Calculations on cubic PTO (Pm-3m) (external pressure of 8 GPa) with DFT (PBE) yield a volume of 12.0 Å³/atom. When PbTiO3 (P4mm) at ambient pressure is measured, the volume is 12.68 Å³/atom (298 K, diffraction).
With MACE-MPA-0 (machine-learned potential), we obtain for Ti2NbZrO8 (C222) (under biaxial strain of +2.4% in the (010) plane) a volume of 13.3 Å³/atom.
With DFT (PBEsol), we obtain for Mg4CuAs3 (P-6m2) (external pressure of 4 GPa) a volume of 18.8 Å³/atom.
With rev-vdW-DF2, we obtain for AuAgB2C2 (P-3m1) a volume of 11.2 Å³/atom.
Calculations on indium nitride (P63/mmc) with SevenNet-l3i5 (machine-learned potential) yield a volume of 13.6 Å³/atom. Measurements on InN (P63mc) find a volume of 15.39 Å³/atom (diffraction).
With r2SCAN meta-GGA, we obtain for AlIn3As4 (Pm) a volume of 26.9 Å³/atom.
With PET-MAD-S 1.6 (machine-learned potential), we obtain for Bi2Cu3Ag3 (Pmm2) a volume of 18.5 Å³/atom.
With rev-vdW-DF2, we obtain for Ge4STe3 (Pm) (+2% [001] uniaxial strain) a volume of 26.8 Å³/atom.